Computed values

At the SevenNet-l3i5 (machine-learned potential) level, KLiCdO2 [C2/m, monoclinic] shows an average volume per atom of 16.1 Å³/atom. According to AM05, antifluorite Li2S has an average volume per atom of 15.3 Å³/atom. When it is measured, the volume is 15.62 Å³/atom (diffraction).